Simulation summary

SevenNet-0 (machine-learned potential) gives Hg2Mg2SeTe3 (space group #25) an incompressibility of 37 GPa. WC gives matlockite PbFCl (under biaxial strain of -3% in the (001) plane) an orientationally averaged effective hole mass (harmonic average) of 0.896 m0. PBEsol predicts that PbZr3O4F6 (space group Fm-3m) (at 12 GPa) has a unit-cell parameter a of 10.68 Å, a calculated density of 7.184 g/cm3 and an average nearest-neighbor distance of 2.139 Å. PBE gives InScSi2O7 (space group C2) a CBM effective mass of 0.54 m0. MACE-MPA-0 (machine-learned potential) gives valentinite (Sb2O3) (under biaxial strain of +1% in the (010) plane) a strain energy Es of 0.619 meV/atom and an average in-plane stress (tensile positive) of 0.517 GPa. PBEsol predicts that In2Ni3Pd (space group #187) (under biaxial strain of -1.5% in the (0001) plane, other dimensions fixed) has an average DOS within approximately ±0.2 eV of the Fermi level of 0.820 states/eV per atom, a strain energy Es of 8.155 meV/atom and an average in-plane stress (tensile positive) of -5.526 GPa. PBE+D3(BJ) predicts that SbI3 (space group P-31m) has an enthalpy of formation of -0.67 eV/atom. In experiments on SbI3 (R-3), the formation enthalpy is -100.42 kJ/mol (298 K). PBE gives cubic CdF2 (under biaxial strain of +2% in the (111) plane, other dimensions fixed) a low-frequency dielectric constant of 10.9. Experimentally, unstrained CdF2 (Fm-3m) has a static permittivity of 8.33 (300 K, at 0.1-10 MHz). PBEsol+D3(BJ) predicts that Sn2PbBaO6 (space group #123) has a CBM effective mass of 0.23 m0. LDA gives 1T-PtSe2 (space group P-3m1) an enthalpy of formation of -0.42 eV/atom. LDA gives ZrPbSc2O6 (space group #31) (uniaxial [100] strain of +4.5%) a calculated band gap Eg of 3.06 eV. LDA gives GeScGaTe4 (space group #160) an enthalpy of formation of -0.53 eV/atom. PBE predicts that Nb2ZrHfO8 (space group #115) (under biaxial strain of -3% in the (001) plane) has a calculated band gap Eg of 0.00 eV. PBEsol predicts that SnSiO4 (space group #3) (under biaxial strain of +2.4% in the (100) plane, other dimensions fixed) has an orientationally averaged effective hole mass (harmonic average) of 4.007 m0, a strain energy Es of 2.694 meV/atom and an average in-plane stress (tensile positive) of 1.661 GPa. PBEsol predicts that MoTa2C3 (space group #164) has an enthalpy of formation of -0.42 eV/atom. PET-OMat-S+D3(BJ) (machine-learned potential) gives double perovskite CaBa2TeO6 (under 12 GPa) a V/N of 13.8 Å^3/atom. r2SCAN gives Zr2GeSiO8 (space group #44) a CBM effective mass of 0.55 m0. PBE gives CdBi2S4 (space group #122) (under 4 GPa) a unit-cell parameter a of 9.216 Å, a unit cell dimension c of 8.113 Å, a calculated density of 6.348 g/cm3, an average nearest-neighbor distance of 2.640 Å, a minimum first-shell coordination distance d_min of Cd of 2.611 Å and a longest center-to-vertex distance in the Cd coordination polyhedron of 2.611 Å. PBE predicts that Ga3InO6 (space group #8) (uniaxial [010] strain of +0.75%) has a calculated Eg (direct) of 1.630 eV. When In0.5Ga1.5O3 (alloy, monoclinic beta-Ga2O3 type (dominant), C2/m) is measured, the band gap is 4.55 eV (film). PBE predicts that Hg2Pb2SeTe3 (space group #8) (+2.4% [010] uniaxial strain, lateral dimensions fixed) has an average nearest-neighbor distance of 2.862 Å, a minimum first-shell coordination distance d_min of Hg of 2.736 Å and a longest center-to-vertex distance in the Hg coordination polyhedron of 2.940 Å. LDA gives Sb4As3I3 (space group #12) (under biaxial strain of -2% in the (001) plane) a V/N of 28.9 Å^3/atom. PBE gives WNb (space group #221) a calculated density of 13.52 g/cm3, an average nearest-neighbor distance of 2.805 Å, a unit-cell parameter a of 3.239 Å and a minimum W–neighbor distance d_min of 2.805 Å. PBE gives Co4MgO5 (space group #160) a maximum local spin moment of 2.486 Bohr magnetons. GFN1-xTB (tight binding) gives 2H-SiC (space group #186) (under biaxial strain of +0.75% in the (0001) plane) a strain energy Es of 1.922 meV/atom and an average in-plane stress (tensile positive) of 3.578 GPa.